Simulation summary

Within DFT (PBEsol), Ag2CeN2 (silver cerium nitride) in P-3m1 (+1.2% biaxial strain in the (0001) plane) is found to have an atomic volume of 14.7 Å³/atom. Within GLLB-SC, strontium tin oxide (SrSnO3) in Imma (+2.4% uniaxial strain along [010]) is found to have an average electron effective mass of 0.34 m0. Pt2AuTe6 in P-31m was studied in DFT (r2SCAN), where its DOS within ~0.2 eV of E_F equals 0.464 states/eV per atom. intermetallic TaIr8 in I4/mmm was studied in DFT (LDA) (remark: doubtful: it includes the strain energy of another functional's geometry), where its formation energy from the elements equals -0.24 eV/atom. Within rMS-RPBEl, La2V2C3 (lanthanum vanadium carbide) in C2/m is found to have a DOS within ~0.2 eV of E_F of 0.607 states/eV per atom. RbAsS3 in Immm was studied in DFT (r2SCAN), where its atomic volume equals 29.5 Å³/atom. Within DFT (r2SCAN), Pd5P (palladium phosphide) in Cmme is found to have a calculated energy band gap of 0.00 eV. intermetallic Ti3MoCo4 in R-3m was studied in TM (remark: doubtful), where its net magnetic moment μ equals 0.19 μB/atom. MoPt2Se4STe in Cm was studied in hybrid DFT (HSE06), where its calculated energy band gap equals 0.00 eV. Within hybrid DFT (HSE06), intermetallic Pt2ZnGa2 in P-3m1 (remark: without LO-TO splitting) is found to have an ω_max(Γ) of 231 cm-1. CsTiI3 (cesium titanium iodide) in P63/mmc (+2% biaxial strain in the (10-10) plane) was studied in DFT (PBEsol), where its lattice parameter c equals 6.416 Å, its density ρ equals 4.979 g/cm3, its average nearest-neighbor distance equals 3.064 Å, its distance from cesium to the closest atom in its first coordination shell equals 3.970 Å, its longest center-to-vertex distance in the Cs coordination polyhedron equals 4.180 Å and its perpendicular strain ε_⊥ along the (10-10) normal equals -1.617 %. Within r2SCAN0, Ca3MgO12 (calcium magnesium oxide) in C2 is found to have a calculated energy band gap of 6.01 eV. ruthenium monocarbide (RuC) in Immm was studied in DFT (r2SCAN), where its atomic volume equals 10.6 Å³/atom. WPd2NiGe2 (tungsten palladium nickel germanide) in P-4m2 (at 12 GPa) was studied in MGGAC, where its DOS within ~0.2 eV of E_F equals 0.938 states/eV per atom. Ag4Zn2SnSiO8 in P1 (-0.8% biaxial strain in the (100) plane) was studied in hybrid DFT (HSE06), where its atomic volume equals 14.1 Å³/atom. Within DFT (PBEsol), FeMn3Ni3 in R3m (+0.8% uniaxial strain along [0001]) is found to have an atomic volume of 10.3 Å³/atom. Experimentally, Co2FeSi (Fm-3m) has a net moment of 1.49 μB/atom (at 5 K, by SQUID magnetometry, on a polycrystal). Within DFT (r2SCAN), Co2FeSi (cobalt iron silicide) in Fm-3m is found to have a net magnetic moment μ of 1.49 μB/atom. Within DFT (r2SCAN), Cd3ZnS3Te in P3m1 (+1% uniaxial strain along [11-20]) is found to have a mean lateral strain ε_lat of -0.339 %. Within DFT (r2SCAN), ZrCo2Sb2 (zirconium cobalt antimonide) in P-3m1 (at 6 GPa) is found to have an atomic volume of 17.4 Å³/atom. Within PBEsol+DMFT, Ti3CrCN in Amm2 is found to have a maximum long-time d-shell magnetic moment in the paramagnetic phase of 0.503 μB, a largest instantaneous d-shell magnetic moment of 2.027 μB and an effective mass enhancement of 1.433. antifluorite dimagnesium germanide in Fm-3m (-1% biaxial strain in the (111) plane) was studied in SCAN, where its strain energy equals 2.083 meV per atom and its average in-plane normal stress (+ tensile, − compressive) equals -1.401 GPa. Al3Y3AgCuHg in P-6 was studied in DFT (LDA), where its DOS within ~0.2 eV of E_F equals 0.499 states/eV per atom. Within DFT (r2SCAN), Sn5SiN8 in R-3m is found to have an average electron effective mass of 0.14 m0. Within DFT (r2SCAN), BaZn2O3 in Immm is found to have a hole effective mass m_h* harmonically averaged over directions of 0.940 m0.